CaThIr (Cmcm), (010) surface | r2SCAN+rVV10 | surface energy: 0.53 J/m2
AsS2Ta(0001) surface (R-3m) | r2SCAN+rVV10 | work function: 6.04 eV
Ag(100)|NiO|NiO|MnO | VASP (PBE+U) | work function: 2.88 eV | ordering energy: 56.0 meV | work of separation: 0.461 J/m²
CdO4Sb2 (C2/m) | DFT-r2SCAN | volume: 16.6 Å³/atom
Cd2H2O6S (C2/c) | DFT-r2SCAN | density: 4.52 g/cm³ | energy above competing phases: -32 meV/atom | cohesive energy: 3.83 eV/atom; vs lab value: density = 4.56 g/cm³ (β)
kyawthuite (BiO4Sb) (C2/c) | DFT-HSE06 | calculated least direct gap: 4.41 eV
BaPbRh (P4/nmm) | DFT-PBE | volume: 30.8 Å³/atom
Pt/Ru(0001), 300 °C, 100 Pa | RPBE (remark: counted from water less hydrogen) | energy of adsorbed O: 2.26 eV
HgGa2SeS3 (P2) | DFT-HSE06 | calculated band gap: 2.27 eV
aluminum-doped 4H-SiC with a doping concentration of 10^18.3 cm⁻³, grown at 1700 °C and anion share 1 | VASP (PBEsol) | log10 of the holes per cm³: 17.67 | acceptor level: 0.160 eV | log10 of the compensating charge per cm³: 12.86 | supersaturation: -1.20 eV
gallium-doped 4H-SiC with a doping concentration of 10^20.15 cm⁻³, grown at 1600 °C and anion share 1 | VASP (PBEsol with hybrid band edges) (remark: in holes, at the solubility limit) | log10 of the doping limit per cm³: 15.26
WS2 (dopant: Ta, doping density: 10^20.7/cm³, growth: 1100 °C at anion share 0.55) | VASP (PBEsol with hybrid band edges) (remark: an upper limit) | log10 of the compensating charge per cm³: 12
O4SbSc (P2/c) | DFT-r2SCAN | volume: 11.7 Å³/atom
La3Sc (Pm-3m) | DFT-PBE | volume: 33.6 Å³/atom
Al5Sb2Zr3 (Cmmm) | DFT-r2SCAN | density: 5.52 g/cm³ | cohesive energy: 4.47 eV/atom | states at Fermi level: 0.29 per eV per atom
hexagonal B2Mg | DFT-PBE | volume: 9.6 Å³/atom; vs lab value: volume = 9.68 Å³/atom (diffraction)
YOBr (P4/nmm) | rev-vdW-DF2 | calculated band gap: 4.31 eV
system CH3(CN) | VASP (PBE-MBD) | lattice energy: 52.2 kJ/mol | molar volume: 36.5 cm³/mol | density: 1.12 g/cm³
O4SiZn2-II | the study of doping limits (r2SCAN, against HSE06's band edges) | n-type doping limit below the conduction-band bottom: -0.51 eV | p-type doping limit above the valence-band top: 1.05 eV
HfI6Na2 (R-3) | DFT-HSE06 | calculated band gap: 3.09 eV
Ba2Pd2Sn (C2/c), compare: structure | RPBE against the same structure | energy in RPBE above the lower structure in its try's report: 38 meV per atom
Ca in 10 nm of Ga19In17N36 | HSE06 configuration-coordinate curves, with band edges from PBE+U shifted to HSE06 | barrier to electron capture: 0.256 eV
GeSi2Zr (Cmcm), pair: Ge Si | a learned potential | cost of the cheapest exchange of two atoms by a learned potential, in cells that it relaxed and DFT didn't: -0.08 eV | height of the lowest other order in the smallest cells, or in any if it lies clearly below the crystal, by a learned potential, in cells that it relaxed and DFT didn't: -2 meV per atom
ScPd2Si2 (I4/mmm) | DFT-r2SCAN | volume: 16.0 Å³/atom
GeO5S (C2/c) | DFT-r2SCAN | density: 3.95 g/cm³ | cohesive energy: 4.46 eV/atom
BeGa5Te6(0 0 1) surface (Cm) | DFT-r2SCAN | surface energy: 0.06 J/m2
mercury in Al14Ga19In3N36 | VASP (PBE+U) | barrier to hole capture: 0.362 eV | radiative electron capture coefficient: 0.269 10⁻¹³ cm³/s
CsN3 (Pnma) | r2SCAN+rVV10 | density: 3.15 g/cm³ | energy above competing phases: 31 meV/atom | cohesive energy: 4.01 eV/atom; vs lab value: CsN3 (I4/mcm): density = 3.5 g/cm³ (approximate)
CaTbAl4 (F-43m) | BEEF-vdW | formation energy: -0.41 eV/atom
SnS, doped with 10^18.75 cm⁻³ Tl, grown at 300 °C with anion share 1 | VASP (PBEsol) (remark: an upper limit) | log10 of the compensating charge per cm³: 12
GeSbTh (P4/nmm) | DFT-r2SCAN | formation energy: -0.65 eV/atom
N7Si4SrY (P63mc) | DFT-r2SCAN | formation energy: -1.47 eV/atom